| Formula | Symmetry | Case | Functional | Result | measured |
|---|---|---|---|---|---|
| NaZnSb | P4/nmm, tetragonal | - | r²SCAN | a-axis length 4.424 Å; c lattice constant 7.430 Å | a = 4.44, c = 7.49 Å (diffraction) |
| MnP-type PdSi | Pnma, orthorhombic | - | GGA-PBEsol | a-axis length 5.549 Å; b 3.451 Å; c lattice constant 6.080 Å; crystal density 7.671 g/cm³; mean nearest-neighbor separation 2.431 Å; min. internuclear distance 2.431 Å | a = 5.617, b = 3.391, c = 6.153 Å (diffraction, on the paper's own axes), density 7.69 g/cm³ |
| WMoSe2Te2 | P-6m2 | - | PBE+D3(BJ) | a-axis length 3.382 Å; c lattice constant 13.18 Å | - |
| La2ScAlO6 | R-3 | Cd substituting for Al, 1 in 4 | GGA-PBEsol | a-axis length 5.609 Å; c lattice constant 13.58 Å; avg. dopant–NN distance (6 neighbors) 2.148 Å; relative variation of the volume per atom 3.584 % | - |
| TaNbAl6 | C2/m, monoclinic | Ge dopant on an Al site (GeAl) (next to 8 Al, 1 Nb and 3 Ta), 1 in 18 | GGA-PBEsol | a-axis length 9.335 Å; b 3.831 Å; c lattice constant 7.669 Å; avg. dopant–NN distance (12 neighbors) 2.825 Å; relative variation of the volume per atom -0.211 % | - |
| Ga5Al2PAs6 | Cm, monoclinic | - | GGA-PBE | a-axis length 6.988 Å; b 4.035 Å; c lattice constant 23.18 Å | - |
| TiW2B6 | R-3m | - | r²SCAN | a-axis length 5.250 Å; c lattice constant 9.801 Å | - |
| HfZr2CN2 | P-3m1, trigonal | - | GGA-PBEsol | a-axis length 3.238 Å; c lattice constant 7.925 Å | - |
| cubic Laves phase LuAl2 | Fd-3m | Sr substituting for Lu, 1 in 8 | r²SCAN | a-axis length 7.771 Å; avg. dopant–NN distance (16 neighbors) 3.316 Å; relative variation of the volume per atom 2.442 % | - |
| TaWO4 | Cmmm, orthorhombic | - | GGA-PBE | a-axis length 7.061 Å; b 7.105 Å; c lattice constant 2.791 Å; crystal density 10.17 g/cm³; mean nearest-neighbor separation 2.012 Å; min. internuclear distance 1.995 Å | - |
| Na4SnO3 | P1, triclinic | - | GGA-PBEsol | a-axis length 5.807 Å; b 5.875 Å; c lattice constant 8.806 Å | - |
| Ag3AsS4 | P-43m, cubic | Ge dopant on an As site (GeAs), 1 in 4 | r²SCAN | a-axis length 5.657 Å; avg. dopant–NN distance (4 neighbors) 2.231 Å; relative variation of the volume per atom -0.408 % | - |